Simulation summary

Sn5S3Se7 in Cm, +2.4% biaxial strain in the (010) plane, other dimensions held
functional: B3LYP
calculated smallest valence-to-conduction band gap at the same k-point: 1.809 eV

Hf2Te3Se, sheet
functional: HSEsol
remark: doubtful: the step to a band edge, which was taken from another method's bands, may not hold here
calculated smallest valence-to-conduction band gap at the same k-point: 0.265 eV

Sc5In2GaN8 in Cm, +0.75% uniaxial strain along [100]
functional: RPBE
calculated smallest valence-to-conduction band gap at the same k-point: 1.101 eV

ScInAl2N4 in Pm, on the lattice of ScGaAl2N4
functional: DFT-HSE06
calculated smallest valence-to-conduction band gap at the same k-point: 3.961 eV

trigonal ordered Mg0.5Cd0.5Se in P3m1, constrained to the MgCdS2 lattice
functional: HSE06@PBE
calculated smallest valence-to-conduction band gap at the same k-point: 2.784 eV

trigonal MgGeN2 in P3m1, under biaxial strain of -0.75% in the (0001) plane
functional: PBE0
calculated smallest valence-to-conduction band gap at the same k-point: 2.155 eV
expt.: MgGeN2 (Pna21): band gap = 4.28 eV (film, optical transmittance)

monoclinic ordered K3Ta0.5Nb0.5Se8 in C2, +2% biaxial strain parallel to (001), zero out-of-plane strain
functional: HSE06@PBE
calculated smallest valence-to-conduction band gap at the same k-point: 1.835 eV

zinc-blende CdTe in F-43m, +1% biaxial strain in the (111) plane
functional: DFT-r2SCAN
calculated smallest valence-to-conduction band gap at the same k-point: 1.058 eV
expt.: unstrained CdTe (F-43m): band gap = 1.56 eV (0 K)

β-Si3N4 in P63/m, +1.6% biaxial strain in the (0001) plane
functional: mBJ
calculated smallest valence-to-conduction band gap at the same k-point: 5.732 eV
expt.: unstrained Si3N4 (Fd-3m): band gap = 5.05 eV

Hg2PBr, two-dimensional crystal
functional: DFT-HSE06
calculated smallest valence-to-conduction band gap at the same k-point: 0.250 eV

rhombohedral Bi3SbSe6 in R3m
functional: HSEsol
calculated smallest valence-to-conduction band gap at the same k-point: 0.354 eV

BaCu2S2 in I4/mmm
functional: DFT-PBEsol
calculated smallest valence-to-conduction band gap at the same k-point: 0.376 eV
expt.: BaCu2S2 (α, Pnma): band gap = 2.3 eV

orthorhombic ordered Ba0.5Sr0.5TiO3 in Pmm2, P = 9 GPa
functional: DFT-PBEsol
calculated smallest valence-to-conduction band gap at the same k-point: 2.064 eV
expt.: Ba0.5Sr0.5TiO3 (alloy, Pm-3m): smallest direct gap = 3.96 eV (film, optical transmittance)

In8P7As in Cm, -3% biaxial strain in the (010) plane, other dimensions held
functional: PBE+D3
calculated smallest valence-to-conduction band gap at the same k-point: 0.836 eV

B1 BaTe
functional: DFT-HSE06
calculated smallest valence-to-conduction band gap at the same k-point: 2.792 eV

monoclinic NbYO4 in P21, under biaxial strain of -2% in the (001) plane
functional: GW (G₀W₀@PBE)
calculated smallest valence-to-conduction band gap at the same k-point: 4.316 eV
expt.: unstrained NbYO4 (monoclinic fergusonite, C2/c): band gap = 4.55 eV (powder, UV-vis diffuse reflectance)

rock-salt AgCl
functional: DFT-PBEsol
calculated smallest valence-to-conduction band gap at the same k-point: 3.057 eV
expt.: smallest direct gap = 5.15 eV (single crystal, direct transition at zone centre)

GeSi3 in R3m
functional: DFT-PBEsol
calculated smallest valence-to-conduction band gap at the same k-point: 1.070 eV

ferroelectric LiTaO3 in R3c
functional: PBE0@PBE
calculated smallest valence-to-conduction band gap at the same k-point: 6.352 eV
expt.: smallest direct gap = 4.9 eV (298 K)

orthorhombic AuNa2P in Cmcm, +0.5% axial strain in the [001] direction
functional: GW (G₀W₀@PBE)
calculated smallest valence-to-conduction band gap at the same k-point: 0.580 eV

In2GaP3 in Imm2
functional: GW (G₀W₀@PBEsol)
calculated smallest valence-to-conduction band gap at the same k-point: 1.677 eV

trigonal ordered In0.5Ga0.5P in P3m1, -4.5% biaxial strain parallel to (0001), zero out-of-plane strain
functional: GW (G₀W₀@PBE)
calculated smallest valence-to-conduction band gap at the same k-point: 1.736 eV
expt.: unstrained In0.5Ga0.5P (alloy, F-43m): band gap = 1.98 eV

α-AlLiO2, constrained to the LiNiO2 lattice
functional: DFT-PBE
calculated smallest valence-to-conduction band gap at the same k-point: 5.642 eV

SnHfSi2O8 in P3m1
functional: DFT (LDA)
calculated smallest valence-to-conduction band gap at the same k-point: 2.932 eV